NbHfGe2O8 (space group #115)
functional: optB88-vdW
electronic density of states near the Fermi level (within about 0.4 eV): 0.174 states/eV per atom

Fe (space group I4/mmm)
functional: PBEsol
electronic density of states near the Fermi level (within about 0.4 eV): 1.289 states/eV per atom
highest spin moment of any atom: 1.476 μB
observed: Fe (fcc, Fm-3m): ordered moment = 0.7 μB (for Fe, metastable fcc phase)

Ti4CuLiS8 (space group #216), under uniaxial strain of -2% in the [111] direction
functional: PBEsol
remark: doubtful
electronic density of states near the Fermi level (within about 0.4 eV): 0.484 states/eV per atom

Pt3Ru3La2B4 (space group #191)
functional: PBEsol
electronic density of states near the Fermi level (within about 0.4 eV): 0.485 states/eV per atom

ReMo3S8 (space group #25), under uniaxial strain of -0.5% in the [100] direction
functional: GFN1-xTB (tight binding)
electronic density of states near the Fermi level (within about 0.4 eV): 0.242 states/eV per atom

NbV2TiO8 (space group #6), under uniaxial strain of -3% in the [001] direction
functional: PBEsol
electronic density of states near the Fermi level (within about 0.4 eV): 0.333 states/eV per atom
spin polarisation near the Fermi level: 47.28 %
highest spin moment of any atom: 0.912 μB
total energy per atom referenced to zero strain: 1.975 meV per atom
tension-positive uniaxial stress: -1.114 GPa

Re2Pt2Se7Te (space group #6)
functional: LDA
electronic density of states near the Fermi level (within about 0.4 eV): 0.591 states/eV per atom

iron(III) phosphide (space group #62), at the lattice parameters of FeAs
functional: PBE
electronic density of states near the Fermi level (within about 0.4 eV): 0.573 states/eV per atom
highest spin moment of any atom: 1.314 μB
observed: unstrained FeP (orthorhombic MnP-type, Pnma): ordered moment = 0.4 μB (for Fe, neutron powder diffraction)

NiCo2RuSi8 (space group #160), under uniaxial strain of -2% in the [1-100] direction
functional: PBE
electronic density of states near the Fermi level (within about 0.4 eV): 0.324 states/eV per atom
total energy per atom referenced to zero strain: 2.305 meV per atom
tension-positive uniaxial stress: -2.793 GPa

VW3S4Se4 (space group #187)
functional: LDA
electronic density of states near the Fermi level (within about 0.4 eV): 0.247 states/eV per atom
highest spin moment of any atom: 0.031 μB

TaPt3S2Se6 (space group Pm), -2% biaxial strain in the (010) plane
functional: PBE+D3(BJ)
remark: doubtful
electronic density of states near the Fermi level (within about 0.4 eV): 0.272 states/eV per atom

iron(II) orthosilicate (space group #42), strained +4.5% in shear between [010] and [100]
functional: LDA
remark: doubtful
electronic density of states near the Fermi level (within about 0.4 eV): 0.590 states/eV per atom

ordered Hf0.5Zr0.5H2 (space group #74)
functional: r²SCAN
remark: doubtful: the cells may differ in a second way, such as a distortion that only some of them made, so their differences needn't come from the stated change
electronic density of states near the Fermi level (within about 0.4 eV): 0.200 states/eV per atom
energy per atom referenced to the R-3m atomic arrangement: -6.554 meV per atom

Cu3Ba2YO7 (space group #47), strained +0.75% in shear between [010] and [100]
functional: PW91
electronic density of states near the Fermi level (within about 0.4 eV): 0.335 states/eV per atom

ZrGe2SiSe8 (space group #44), external pressure of 4 GPa
functional: r²SCAN
electronic density of states near the Fermi level (within about 0.4 eV): 0.399 states/eV per atom

Nb4Ta3P7 (space group #12)
functional: PBEsol
electronic density of states near the Fermi level (within about 0.4 eV): 0.437 states/eV per atom

MoNb3O8 (space group #65)
functional: PBEsol
electronic density of states near the Fermi level (within about 0.4 eV): 0.463 states/eV per atom
spin polarisation near the Fermi level: 0.34 %
highest spin moment of any atom: 0.763 μB

cementite (Fe3C) (space group Pnma), +1% uniaxial strain along [001]
functional: LDA
electronic density of states near the Fermi level (within about 0.4 eV): 0.808 states/eV per atom
spin polarisation near the Fermi level: -29.88 %
highest spin moment of any atom: 2.088 μB

Al6Ni2WTi3 (space group #10)
functional: LDA
electronic density of states near the Fermi level (within about 0.4 eV): 0.599 states/eV per atom

Co3FeS8 (space group #148)
functional: PBEsol
electronic density of states near the Fermi level (within about 0.4 eV): 0.526 states/eV per atom
spin polarisation near the Fermi level: 34.87 %
highest spin moment of any atom: 0.652 μB

NbW3S7Se (space group P3m1), -1% uniaxial strain along [1-100]
functional: PBE+D3(BJ)
electronic density of states near the Fermi level (within about 0.4 eV): 0.191 states/eV per atom
total energy per atom referenced to zero strain: 1.331 meV per atom
tension-positive uniaxial stress: -2.208 GPa

SnMo6S8 Chevrel phase, under uniaxial strain of +1.6% in the [0001] direction
functional: PBEsol
remark: doubtful
electronic density of states near the Fermi level (within about 0.4 eV): 0.465 states/eV per atom

W2MoReTe8 (space group Pm)
functional: r2SCAN+rVV10
electronic density of states near the Fermi level (within about 0.4 eV): 0.319 states/eV per atom

CoNi3Si8 (space group C2/m), +1.2% shear strain between [010] and [100]
functional: PBE
electronic density of states near the Fermi level (within about 0.4 eV): 0.218 states/eV per atom
total energy per atom referenced to zero strain: 0.303 meV per atom
shear stress τ: 0.600 GPa